{"formula": "tricobalt tellurate", "sg": "R3", "case": "substitutional aluminum impurity at the cobalt site (Al_Co) (site 3 of 3), 1 in every 12 substituted", "xc": "r2SCAN", "remark": "not the ground state", "density of states within about 0.4 eV of the Fermi level [states/eV per atom]": 0.141, "spin polarisation near the Fermi level [%]": -77.39, "net spin moment of the cell [μB]": 32.28, "largest spin moment on one atom [μB]": 2.666}
{"formula": "NbRh₂Al (1 1 0) surface", "sg": "P4/mmm", "case": "8.1 Å thick", "xc": "HSE06", "remark": "doubtful: it includes the strain energy of another functional's geometry", "surface energy [J/m2]": 2.54}
{"formula": "In₂AlSb₃", "sg": "P1", "case": "substitutional selenium impurity at the antimony site (Se_Sb) (next to 3 Al, 1 In and 2 Sb), 1 in every 18 substituted", "xc": "PBEsol", "substitution energy [eV]": -0.44}
{"formula": "HfZr2TiN4", "sg": "I-4m2", "case": "neutral Zr-on-Ti antisite, 32-atom cell, from the pure elements", "xc": "PBEsol", "formation energy [eV]": -0.27}
{"formula": "Cs₂AgCl", "sg": "Cmcm", "case": "neutral chlorine vacancy (V_Cl), supercell size: 40 atoms", "xc": "r2SCAN", "mean outward shift of the defect site's first shell of neighbours [Å]": 0.080, "largest shift of a host atom [Å]": 0.102}
{"formula": "BaMnAs2O8", "sg": "C2/m", "case": "(110) surface, 8.9 Å film", "xc": "r²SCAN+rVV10", "remark": "not the ground state", "surface energy [J/m2]": 1.13}
{"formula": "CaMnIrGe₂ (1 0 0) surface", "sg": "I4̄m2", "case": "6.0 Å thick", "xc": "r²SCAN+rVV10", "magnetic moment [μB/atom]": 0.74}
{"formula": "MgV2Ir3", "sg": "P4/mmm", "case": "(110) surface, 9.9 Å film", "xc": "PBEsol", "density of states within about 0.2 eV of the Fermi level [states/eV per atom]": 0.885}
{"formula": "CoCu5Sn6", "sg": "R-3", "case": "(11-20) surface, 7.0 Å film", "xc": "HSE06", "calculated band gap [eV]": 0.00}
{"formula": "CaPdAgZn", "sg": "R3m", "case": "substitutional copper impurity at the palladium site (Cu_Pd), 1 in every 8 substituted", "xc": "r2SCAN", "lattice constant a [Å]": 4.424, "lattice constant c [Å]": 14.63, "mean distance from the doped site to its 10 nearest neighbours [Å]": 2.843, "change in volume per atom [%]": -0.307}
{"formula": "PtAg3Cu4", "sg": "Pmm2", "xc": "WC", "density of states within about 0.4 eV of the Fermi level [states/eV per atom]": 0.274}
{"formula": "Hf2PtSe3Te3", "case": "neutral Hf vacancy (next to 3 Se and 3 Te) in a sheet, 27-atom cell, from the pure elements", "xc": "vdW-DF3-opt2", "remark": "doubtful: it includes the strain energy of another functional's geometry", "formation energy [eV]": 5.09}
{"formula": "La₃AuGa₃Ge₂ (101̄0) surface", "sg": "P6̄2m", "case": "18.9 Å thick", "xc": "HISS", "density of states within about 0.2 eV of the Fermi level [states/eV per atom]": 0.335}
{"formula": "Nb₅Ga₃", "case": "film, in (101) orientation,, thickness ~11 Å, Ta replacing the outermost Nb atoms", "xc": "HISS", "density of states within about 0.2 eV of the Fermi level [states/eV per atom]": 0.586}
{"formula": "MnRuBi₄", "sg": "P2/m", "xc": "r2SCAN", "mean distance from Bi to its 4 nearest neighbours [Å]": 2.880}
{"formula": "InAl₃P₂As₂", "sg": "P3m1", "case": "neutral antisite phosphorus on the aluminum sublattice (P_Al) (next to 4 P), supercell size: 32 atoms", "xc": "LDA", "calculated gap between filled and empty levels [eV]": 0.089}
{"formula": "ordered Mg₀.₆₂₅Zn₀.₃₇₅", "sg": "C2/m", "case": "substitutional gallium impurity at the zinc site (Ga_Zn) (next to 8 Mg and 4 Zn), 1 in every 12 substituted", "xc": "PBEsol", "density of states within about 0.4 eV of the Fermi level [states/eV per atom]": 0.327}
{"formula": "Mn₂CoAl₂B₂ (1 0 0) surface", "sg": "Cmmm", "case": "7.1 Å thick", "xc": "PBEsol+DMFT", "largest lasting moment of a d shell in the paramagnet [μB]": 3.098, "largest instantaneous moment of a d shell [μB]": 3.355}
{"formula": "Cu2CdSiS2Se2", "sg": "Fmm2", "case": "(110) surface, 5.5 Å film", "xc": "HSE06", "calculated smallest direct gap [eV]": 2.475}
{"formula": "Ti₂GaC", "sg": "R3m", "case": "substitutional silicon impurity at the carbon site (Si_C), 1 in every 7 substituted", "xc": "LDA", "remark": "doubtful: it includes the strain energy of another functional's geometry", "substitution energy [eV]": 3.12}
{"formula": "K3VO8", "sg": "I-42m", "case": "Ti substituting for V, 1 in 4", "xc": "N12", "net spin moment of the cell [μB]": 1, "largest spin moment on one atom [μB]": 0.127}
{"formula": "Ag₈Ge", "sg": "C2/m", "xc": "r2SCAN", "volume [Å³/atom]": 17.3}
{"formula": "BaCuCrTe₃ (0 1 0) surface", "sg": "P2₁/m", "case": "4.2 Å thick", "xc": "r2SCAN", "surface energy [J/m2]": 0.33}
{"formula": "Au₆Zn₈Sn", "sg": "R3̄", "case": "substitutional gallium impurity at the zinc site (Ga_Zn) (6-fold site), 1 in every 16 substituted", "xc": "BEEF-vdW", "remark": "doubtful", "density of states within about 0.4 eV of the Fermi level [states/eV per atom]": 0.246}
{"formula": "Ba₂Au₆Ge₃", "sg": "P6̄2m", "xc": "r2SCAN", "formation energy [eV/atom]": -0.48}
{"formula": "Cd3O2S", "sg": "Cc", "case": "(010) surface, 11.3 Å film", "xc": "r2SCAN", "surface energy [J/m2]": 0.63}
{"formula": "In₇GaAsSb₇", "sg": "Cm", "case": "neutral antimony vacancy (V_Sb) (site 5 of 7), 48-atom supercell, referenced to the pure elements", "xc": "LDA", "remark": "doubtful: it includes the strain energy of another functional's geometry", "formation energy [eV]": 2.49}
{"formula": "C54 RuAl₂ (0 0 1) surface", "case": "6.6 Å thick", "xc": "r2SCAN", "surface energy [J/m2]": 2.06}
{"formula": "ordered Mg₀.₅Zn₀.₅O", "sg": "P4/nmm", "xc": "r2SCAN", "calculated smallest direct gap [eV]": 3.807, "observed": "Mg0.5Zn0.5O (alloy, P63mc): band gap = 4.5 eV (film)"}
{"formula": "Ba₂CrO₃F", "sg": "P4/nmm", "xc": "PBEsol", "volume [Å³/atom]": 15.2}
{"formula": "Ag₂MnSiS₄", "sg": "I4̄2m", "xc": "WC", "magnetic moment [μB/atom]": 0.62}
{"formula": "V2Ir9Zn", "sg": "P4/mmm", "case": "Ti substituting for V, 1 in 8", "xc": "HSE06", "density of states within about 0.4 eV of the Fermi level [states/eV per atom]": 0.544}